DFT results

[DFT-r2SCAN] ReOs2Al3Ge2 (space group P4/mmm): formation energy per atom = -0.3 eV atom⁻¹
[r2SCAN+rVV10] KSn2Br5 (space group I4/mcm): G-modulus = 10 GPa, Young's modulus of elasticity = 26 GPa
[DFT-r2SCAN] Hg2SeS (space group I-42d): magnetic moment per atom = 0.0 Bohr magnetons per atom
[an independent-particle absorption spectrum (r2SCAN, shifted to HSE06's gap)] Cs8KYZr3Sb8 (space group C2): absorption onset (α = 1 μm⁻¹) = 1.21 eV, independent-particle birefringence Δn in the long-wavelength limit = 0.605, difference in optical absorption threshold between polarizations = 0.53 eV, static refractive index in the independent-particle approximation = 2.61, high-frequency dielectric constant ε∞ in the independent-particle approximation = 6.83, maximum theoretical power conversion efficiency (PCE) of a solar absorber layer 100 nm thick = 23.8 %
[DFT-r2SCAN] Cu4In2Sn (space group Cmcm), (310)-oriented surface: specific surface energy = 0.9 J/m2
[DFT-HSE06] Ba2ZnSe3 (space group Pnma): calculated band gap = 2.6 eV
[DFT-r2SCAN] Y2S3 (space group P6_3/m), (11-20)-oriented surface (remark: may be polar): specific surface energy = 0.6 J/m2
[DFT-HSE06] BeCN2 (space group Pna2_1): calculated direct band gap = 7.18 eV, ρ = 3.36 g cm⁻³
[DFT-r2SCAN] chalcopyrite MgGeP2: volume per atom = 22 Å3/atom
[DFT-r2SCAN] Cr3ReB8 (space group Pm): G-modulus = 244 GPa, Young's modulus of elasticity = 581 GPa
[DFT-r2SCAN] ZnSnO2F2 (space group Pmma): magnetic moment per atom = 0.0 Bohr magnetons per atom
[r2SCAN+rVV10] Pd3Se4 (space group C2/m): current spin polarization P (majority minus minority) = 0.00 %, r.m.s. velocity on the Fermi surface = 4.85 10⁵ m/s, lowest plasma frequency ωp along any direction = 2.89 eV, ρ0λ = 20.6 10⁻¹⁶ Ω m², ρλ along the best axis = 15.4 10⁻¹⁶ Ω m², resistivity times electron mean free path along the axis where the product is largest = 28.5 10⁻¹⁶ Ω m²
[isotropic Eliashberg theory in r2SCAN] NaC6 (space group Pmmm), spin-orbit: if heavy: isotropic Migdal–Eliashberg critical temperature = 35.6 K
[DFT-r2SCAN] Mg2Cu3Ge (space group R-3m): ω_log (r2SCAN) = 17.0 meV, r2SCAN-calculated λ × mean-squared phonon energy = 107 meV²
[DFT-r2SCAN] GaS (space group Pnnm): formation energy per atom = -0.7 eV atom⁻¹; vs expt.: GaS (P63/mmc): formation enthalpy = -46.4 kcal/mol (298 K, combustion calorimetry)
[HSEsol] orthorhombic InS (space group Pnnm): calculated direct band gap = 2.48 eV, ρ = 5.18 g cm⁻³, ΔE vs. competing phases = -42 meV/atom; vs expt.: smallest direct gap = 2.58 eV (orthorhombic, single crystal, 10 K, optical absorption), density = 5.18 g/cm³
[DFT-r2SCAN] CsBaVO4 (space group P2_12_12_1), (011)-oriented surface: specific surface energy = 0.4 J/m2
[r2SCAN+U] TaVO4 (space group Pmm2) (remark: the magnetic order is undecided): largest atomic magnetic moment = 1.55 μB, volume magnetization μ0M = 0.06 T, energy of the lowest non-ferromagnetic order relative to the ferromagnetic state = -6 meV per magnetic atom
[DFT-r2SCAN] Ba3Hf4Ta4O21 (space group P3c1): volume per atom = 14 Å3/atom
[DFT-r2SCAN] Zr2CN (space group R-3m): width of the photon-energy interval showing hyperbolic behaviour = 0.00 eV, chroma √(a*² + b*²) = 24, color coordinate L* = 53, CIE a* = 24, CIELAB b* = -3, lowest of the three principal plasma energies = 6.38 eV
[DFT-r2SCAN] CoAl5(BO3)6 (space group P321): formation energy per atom = -2.8 eV atom⁻¹
[r2SCAN+U] Ca2YFe3O9 (space group P21/c): largest atomic magnetic moment = 3.78 μB, volume magnetization μ0M = 0.00 T, energy of the lowest non-ferromagnetic order relative to the ferromagnetic state = -30 meV per magnetic atom
[r2SCAN+rVV10] LiMg4Au3Al4O12 (space group C2/m): formation energy per atom = -2.6 eV atom⁻¹
[r2SCAN+rVV10] Nd2AlTiO5N (space group P2_1/m), (12-1)-oriented surface: specific surface energy = 1.8 J/m2